| Compound | Symmetry | System | Method | Remark | Result | measured |
|---|---|---|---|---|---|---|
| ferrite (Fe) | - | - | PBE | - | DOS within ~0.2 eV of E<sub>F</sub> 0.961 states/eV per atom; average v<sub>F</sub> 3.975 10⁵ m/s; spin polarization P close to the Fermi level 47.77 %; G<sub>VRH</sub> 86.32 GPa; Hill-averaged Young's modulus 226.4 GPa; C11 287.8 GPa | shear modulus 81.4 GPa (polycrystal, 293 K, soft), Young's modulus 200 GPa (bcc, 298 K), C11 231.4 GPa (bcc, single crystal, 298 K) |
| InSe | - | 2D sheet | PBEsol | without LO-TO splitting | top zone-centre optical mode 227 cm^-1 | - |
| WNbS<sub>3</sub>Se | P3m1, #156 | - | PBE+D3(BJ) | - | formation energy from the elements -0.96 eV/atom | - |
| Sc<sub>2</sub>O<sub>3</sub> | R3m, #160 | - | PBEsol | - | formation energy from the elements -3.50 eV/atom | Sc2O3 (Ia-3): formation enthalpy -1906.7 kJ/mol, or -3.9523 eV/atom (298 K) |
| In2TeSe | R3m | - | MACE-MPA-0+D3(BJ) (machine-learned potential) | - | C44 7.55 GPa; Poisson's ratio (Hill) 0.294 | - |
| Mg<sub>2</sub>PBr | - | 2D sheet | PBEsol | - | min. optical phonon freq. at Γ (imag. as negative) 52.08 cm^-1 | - |
| GeSc<sub>2</sub>S<sub>2</sub>Te<sub>2</sub> | - | 2D sheet, -1% biaxial strain in its plane | PBEsol | - | mean nearest-neighbor separation 2.633 angstrom; out-of-plane distance between the outermost atoms 9.948 angstrom; shortest Te–neighbor distance in the first coordination shell 2.690 angstrom; distance from Te to its farthest first-shell neighbor 3.140 angstrom | - |
| TiGeSi | F222, #22 | -2% uniaxial strain along [001] | PBE | - | calculated band gap 0.00 eV | - |
| Sn<sub>2</sub>SiGeO<sub>8</sub> | Pmmm, #47 | +1% biaxial strain in the (001) plane | PBEsol | - | distance from Si to its farthest first-shell neighbor 1.930 angstrom; out-of-plane strain normal to (001) -0.367 % | - |
| ThNi<sub>5</sub> | P6/mmm, #191 | -0.75% biaxial strain in the (0001) plane | PBEsol | - | DOS within ~0.2 eV of E<sub>F</sub> 1.069 states/eV per atom; spin polarization P close to the Fermi level -23.83 %; maximum atom-resolved spin moment 0.249 Bohr magnetons; ΔE vs. the undeformed cell 1.602 meV atom⁻¹; direction-averaged in-plane stress σ<sub>ip</sub> (positive for tension) -2.609 GPa | - |
| AlAsO<sub>4</sub> | I-4, #82 | - | PBE | - | calculated band gap 4.25 eV | - |
| M'-YTaO<sub>4</sub> | P2/c, #13 | -0.75% biaxial strain in the (001) plane | PBEsol | - | atomic volume 12.0 A^3/atom | unstrained YTaO4 (P2/c): volume 12.22 Å³/atom (diffraction) |